| Compound | Symmetry | Case | Theory | Remark | Volume [Å³ per atom] | measured |
|---|---|---|---|---|---|---|
| AlSc₃N₄ | Amm2 | - | DFT-r2SCAN | - | 13.8 | - |
| AgSrSi | P6₃/mmc | - | WC | - | 24.5 | - |
| Sc2SnSiO7 | Cm | - | MACE-MPA-0 (machine-learned potential) | - | 13.3 | - |
| AlGa₃SbP₃ | Pm | - | r²SCAN+rVV10 | - | 22.1 | - |
| BaCaGeS4 | P21/m | - | r²SCAN+D3(BJ)-ATM | - | 25.2 | - |
| zinc blende CdS | - | biaxial ε∥ = -1%, (110) plane | Stillinger-Weber (force field) | - | 24.5 | unstrained CdS (F-43m): volume 24.81 Å³/atom (diffraction) |
| In₅Ge | Cmmm | - | MACE-MPA-0 (machine-learned potential) | doubtful: it relaxed to a cell whose proportions differ from the given one's by over 8% | 25.9 | - |
| Al₄CdSb₄S | R3m | - | DFT-PBEsol | - | 28.3 | - |
| MoCr₃ZrHf | R3m | - | DFT-r2SCAN | - | 15.6 | - |
| Al₅As₂P₃ | R3m | biaxial ε∥ = -1.5%, (0001) plane | DFT-r2SCAN | - | 21.0 | - |
| RhCaP | P6₃/mmc | - | DFT (LDA) | - | 18.5 | - |
| Ga₂CuCo | I4̄m2 | - | DFT-HSE06 | - | 12.5 | - |